First-principles data

Within r2SCAN+rVV10, tetragonal WCd7Zn8Sn16Sb32 (P-4, No. 81) is found to have a volume of 32.6 Å³/atom. Within HSE06, orthorhombic BaNdGaO4 (P212121, No. 19) is found to have a volume of 14.8 Å³/atom. Experimentally, it has a volume of 14.85 Å³/atom (diffraction). Within r2SCAN, trigonal FeGaTeO6 (P-31c, No. 163) is found to have a volume of 10.6 Å³/atom. orthorhombic Lu2Ni2Hg (Cmmm, No. 65) was studied in r2SCAN, where its volume equals 18.7 Å³/atom. triclinic Gd3Y13O24 (P1, No. 1) was studied in r2SCAN, where its volume equals 15.1 Å³/atom. triclinic ScGa24B7N32 (P1, No. 1) (without spin polarization) was studied in r2SCAN, where its volume equals 10.4 Å³/atom. double perovskite Ba2NiMoO6 (Fm-3m, No. 225) was studied in r2SCAN, where its volume equals 13.0 Å³/atom. Experiment gives it a volume of 13.03 Å³/atom (diffraction). Within r2SCANh, cubic BaSr15Ge16O48 (Fm-3m, No. 225) is found to have a volume of 10.9 Å³/atom. Within r2SCAN+rVV10, SrTe2 (Pa-3) is found to have a volume of 40.4 Å³/atom. Within r2SCAN+U, monoclinic CrSbF10 (P21/c, No. 14) is found to have a volume of 14.0 Å³/atom. ScTe3 (P21/m) was studied in r2SCAN+rVV10, where its volume equals 29.9 Å³/atom. ZnSnSb2 (I-42d) (no spin) was studied in r2SCAN+rVV10, where its volume equals 31.1 Å³/atom.